DFT results

formula  symmetry  case  functional  remark  result  measured
MoSn3Se6Te2  Pm, #6  -  GGA-PBEsol  -  density of states within about 0.4 eV of the Fermi energy 0.465 states/eV per atom  -
BN  -  2D sheet, +1% biaxial strain in its plane  GGA-PBE  -  strain-induced change in total energy 5.273 meV/atom; avg. in-plane σ_2D (tension > 0) 3.389 N/m  -
ordered NiGe0.25Si0.75  Pm, #6  -  GGA-PBEsol  -  unit-cell parameter a 5.135 angstrom; b lattice parameter 3.394 angstrom; c-axis lattice parameter 5.569 angstrom; mass density 6.703 g/cm3; mean distance to the closest neighbouring atom 2.277 angstrom; angle β between the conventional lattice vectors a and c 90.06 °  -
ZnCd2Te3  Cm, #8  +1% uniaxial strain along [001]  BLYP+D3  -  harmonic mean of the directional hole effective masses 0.138 m_0; strain-induced change in total energy 0.309 meV/atom; σ_uniaxial (tensile > 0) 0.369 GPa  -
V2NaF7  Cmmm, #65  -  PBE+U  -  V/N 13.0 Å^3/atom  -
VZnKF7  Cmcm, #63  -  PBE+U  -  calculated gap between occupied and unoccupied bands at the sampled k-points (may overestimate the band gap, reported as 0 below 0.1 eV) 2.02 eV  -
Cd2MgS2Se  P3m1, #156  -  MACE-MPA-0 (machine-learned potential)  without LO-TO splitting  highest Γ-point phonon frequency 326 1/cm  -
YCl3  Pm-3m, #221  -  GGA-PBE  -  bulk elastic modulus 37 GPa  -
HfGeSi2Te8  P3m1  -  GGA-PBE  -  V/N 67.3 Å^3/atom  -
AlB3N4  Imm2, #44  at 0.5 GPa  PBE+D3(BJ)  -  V/N 10.1 Å^3/atom  -
HfZrTi2O8  Pmmm  -1% biaxial strain in the (001) plane  r2SCAN meta-GGA  -  V/N 11.4 Å^3/atom  -
CdPb2S2Se  P3m1, #156  -  GGA-PBE  -  mass density 7.213 g/cm3; mean distance to the closest neighbouring atom 2.899 angstrom; unit-cell parameter a 4.176 angstrom; c-axis lattice parameter 10.21 angstrom; mean distance between the cadmium site and the 6 closest atoms 2.841 angstrom  -
ferroelectric NbLiO3  -  -2% uniaxial strain along [1-100]  GGA-PBEsol  doubtful  m_e* 1.22 m_0  -
monoclinic InSe  -  -  PET-OMAD-S+D3(BJ) (machine-learned potential)  without LO-TO splitting  highest Γ-point phonon frequency 221 1/cm  InSe (gamma (layered), R3m): highest zone-centre phonon = 227 cm⁻¹ (Raman)
AlHf2C MAX phase  -  -  GGA-PBEsol  -  V/N 16.3 Å^3/atom  -
ordered CdS0.5Te0.5  P3m1, #156  +1.5% biaxial strain in the (0001) plane  SCAN  -  V/N 30.4 Å^3/atom  -
PdPtTe2  P-3m1  -  revPBE  -  V/N 23.1 Å^3/atom  -
Sn2PbMgO6  R3, #146  -  MACE-MPA-0 (machine-learned potential)  -  elastic stiffness c44 33.66 GPa; polycrystalline Poisson's ratio ν (Hill average) 0.312; speed of sound (longitudinal, polycrystalline) 4.926 km s⁻¹; shear sound speed (polycrystalline) 2.574 km s⁻¹; Debye temperature Θ_D from the average sound velocity 361.3 K  -
ordered EuCd0.5Zn0.5  P4/mmm, #123  at 1 GPa  r2SCAN meta-GGA  -  magnetic moment 3.52 μB per atom  -
SnZn5  R32, #155  at 5 GPa  GGA-PBE  -  calculated band gap 0.00 eV  -
BaZrO3  Pm-3m  on the lattice of BaTiO3  GGA-PBE  -  mean distance to the closest neighbouring atom 2.182 angstrom; mean distance between the zirconium site and the 6 closest atoms 2.015 angstrom  -
ordered Ge1.5Si1.5N4  C2, #5  -  PET-OMat-S+D3(BJ) (machine-learned potential)  -  V/N 10.5 Å^3/atom  -
L12 Ni3Cu  -  at 2 GPa  r2SCAN meta-GGA  doubtful  magnetic moment 0.42 μB per atom  -
ordered NbAs0.25P0.75  C2, #5  -3% biaxial strain in the (001) plane  DFT-LDA  -  V/N 15.0 Å^3/atom  -